1. GdBi (Fm-3m), +1.6% biaxial strain in the (111) plane: DFT (LDA) net spin moment 3.52 μB per atom
2. Lu2FeO4 (Cmce): DFT-r2SCAN net spin moment 0.00 μB per atom
3. Co2NiCu2 (R3m), -1.5% biaxial strain in the (0001) plane: DFT-PBEsol net spin moment 0.71 μB per atom
4. CoNiCu2 (Pmm2): WC net spin moment 0.49 μB per atom
5. Co16GeP5 (P-1): DFT-PBE net spin moment 0.60 μB per atom
6. CoSbO3 (P4mm), under biaxial strain of -1.6% in the (001) plane: rev-vdW-DF2 net spin moment 0.00 μB per atom
7. Mn3Fe3GaGe (P4mm), under biaxial strain of +2.25% in the (001) plane: DFT-PBEsol net spin moment 1.52 μB per atom
8. VAsH (Immm), fixed VAsF cell: DFT-PBEsol net spin moment 0.02 μB per atom
9. CuCo6Ni (Pm): DFT-PBEsol net spin moment 1.27 μB per atom
10. ilmenite-type MnNiO3: PBE+rVV10L+U net spin moment 0.20 μB per atom; vs experimental value: saturation moment per atom 0.088 μB (298 K, room temperature, not ground state)
11. RuCo3Si4 (R3): revPBE net spin moment 0.11 μB per atom
12. Rb4Cr5O12 (P1): PBE+U net spin moment 0.48 μB per atom
13. Ba2HfMnO6 (P4/mmm): DFT-PBE (remark: not the ground state) net spin moment 0.30 μB per atom
14. BaSrFeBiO6 (F-43m), +1% [110] uniaxial strain: DFT-r2SCAN (remark: not the ground state) net spin moment 0.30 μB per atom
15. Ta4OsFe2Ir (R-3m), -3.6% uniaxial strain along [0001], other dimensions held: PW91 net spin moment 0.44 μB per atom
16. NiFe (Pm-3m): RPBE+SOC net spin moment 1.76 μB per atom; vs experimental value: NiFe (alloy, Fm-3m): saturation moment per atom 1.64 μB (magnetic induction)
17. Ca4Co6MoO16 (Fmm2): PBE+U net spin moment 0.00 μB per atom
18. rhodochrosite (manganese(II) carbonate) (R-3c), under biaxial strain of +2% in the (10-10) plane: SCAN net spin moment 0.00 μB per atom
19. Sr2RuNbO6 (C2/m), biaxially strained by +1.6% in the (001) plane, cell otherwise fixed: DFT-PBEsol net spin moment 0.10 μB per atom
20. VNbO4 (I-4m2), under biaxial strain of +1% in the (001) plane: DFT (LDA) net spin moment 0.30 μB per atom
21. CrTiN2 (P4/mmm): DFT-PBEsol net spin moment 0.59 μB per atom
22. Mn5Se8 (C2/m): DFT-PBEsol net spin moment 0.18 μB per atom
23. ZrCrN2 (R-3m), P = 6 GPa: DFT-PBEsol net spin moment 0.50 μB per atom
24. NiMn (P4/mmm), +0.75% uniaxial strain along [001]: DFT-PBEsol net spin moment 0.00 μB per atom
25. LaFeNi4 (P-6m2): DFT-PBE net spin moment 0.63 μB per atom
26. FeCo2 (I4/mmm): DFT-PBEsol net spin moment 1.87 μB per atom
27. L12 Fe3Ga (Pm-3m), +1.5% biaxial strain in the (001) plane, other dimensions held: DFT-PBE net spin moment 1.75 μB per atom
28. Co3Pd (Pmmm): DFT-PBEsol net spin moment 1.37 μB per atom
29. ZrMo2IrSi4 (Pm): DFT-PBE net spin moment 0.06 μB per atom
30. FeCo3PdNi3 (P-4m2): DFT (LDA) net spin moment 1.20 μB per atom
31. ilmenite TiNiO3: DFT (LDA) net spin moment 0.00 μB per atom; vs experimental value: saturation moment per atom 0.446 μB (in a saturating field, 1.5 K, pulsed-field magnetisation)
32. Pd3Co3Si2Ge (Pm): optB88-vdW net spin moment 0.19 μB per atom